First-principles data

Crystal & Symmetry & System & Method & Remark & Calculated band-gap energy [eV] & experimental value \\
\hline
4H-silicon carbide & - & - & MS2 & - & 2.55 & band gap = 3.2 eV (4H, scanning tunnelling spectroscopy) \\
RbCs3Br2I2 & #166 & (10-10) surface, film thickness 6.0 Å & PBE & - & 2.94 & - \\
BiNbLi2O6 & #148 & (11-20) surface, film thickness 10.4 Å & HSE03 & - & 2.03 & - \\
Sn3SiGe2C6 & #8 & - & SCAN & - & 1.38 & - \\
Zn2SnO4 & Pbam & - & HSE03 & - & 2.56 & - \\
IrRuRh3NiAl6 & Fmmm & - & optB86b-vdW & - & 0.00 & - \\
FeSnAs & Pmn21 & (100) surface, 4.5 Å film & PBEsol & doubtful & 0.00 & - \\
Al (aluminum) & - & thin (0001)-oriented layer, approximately 12 Å thick, with Ge on the outermost Al sites & revPBE & - & 0.00 & - \\
MoWO6 & #6 & 2D sheet, 1L & LDA & - & 1.09 & - \\
AlInScN3 & #156 & (11-20) surface, film thickness 4.7 Å & PBEsol & - & 0.00 & - \\
SnPt3PdTi4Si3 & #160 & - & rVV10 & - & 0.80 & - \\
L10 TiGa & P4/mmm & - & revPBE & - & 0.00 & - \\
ZrHf2SSe5 & #8 & - & r2SCAN+D3(BJ) & - & 0.81 & - \\
MoW & #65 & (100) surface, film thickness 6.3 Å & vdW-DF-cx & - & 0.00 & - \\
ZrHfS4 & - & 2D sheet & PBEsol & - & 1.01 & - \\
diamond cubic Si & Fd-3m & (001) surface, 10.9 Å film, hydrogen-capped & PW91 & - & 1.20 & bulk Si (cubic, Fd-3m): band gap = 1.11 eV \\
NaCl-type rubidium bromide & - & (001) surface, film thickness 17.0 Å & PBEsol & - & 4.24 & bulk RbBr (Fm-3m): band gap = 7.2 eV \\
α-germanium selenide & - & 2D sheet, 2 layers thick & rev-vdW-DF2 & - & 1.04 & GeSe (Pnma): band gap = 1.26 eV (nanostructure, 4 layers, diffuse reflectance) \\
Sb2SeTe2 & #160 & 2D sheet, 2 layers thick & PBE+D3 & - & 0.41 & bulk Sb2SeTe2 (alloy, R-3m): band gap = 0.42 eV (98 K, FTIR) \\
AuSbTe2 & R3m & (11-20) surface, 8.3 Å film & PBE & - & 0.00 & - \\
Nb (niobium) & - & thin (110)-oriented layer, approximately 9 Å thick, with Mo on the outermost Nb sites & PBE & - & 0.00 & - \\
CoFeB2 & #119 & - & PBEsol & - & 0.00 & - \\
rutile tin dioxide & - & (001) surface, film thickness 6.4 Å & HSE06@PBE & - & 2.44 & bulk SnO2 (P42/mnm): band gap = 3.6 eV (300 K, optical) \\
B1 aluminum nitride & - & - & HSE06@PBE & - & 5.95 & AlN (2H, P63mc): band gap = 6.2 eV (300 K) \\
BiSb5Te9 & #8 & 2D sheet, 1L & LDA & - & 0.67 & - \\
S phase (Al2CuMg) & - & (001) surface, film thickness 3.6 Å & PBE & - & 0.00 & - \\
epsilon-InSe & P-6m2 & sheet, 3 layers & HSE06 & - & 1.47 & InSe (P-6m2): optical gap = 1.9 eV (film, 2 layers, 300 K, photoluminescence) \\
rhombohedral bismuth triiodide & - & - & HSE06+D3(BJ) & - & 2.99 & band gap = 1.73 eV (hexagonal, 298 K) \\
FeOCl-type zirconium nitride bromide & - & 2D sheet, 3 layers thick & HSE06@PBE & - & 3.13 & - \\
SrZrO3 (strontium zirconate) & #62 & (100) surface, film thickness 5.9 Å & HSE06 & - & 4.55 & - \\
VPtSi & - & (110) film, about 8 Å thick (on the ordered crystal's own axes), with Zr for the outermost Si & vdW-DF-C09 & - & 0.00 & - \\
LaYO3 (lanthanum yttrium oxide) & #156 & (11-20) surface, film thickness 7.6 Å & HSE06@PBE & - & 4.27 & - \\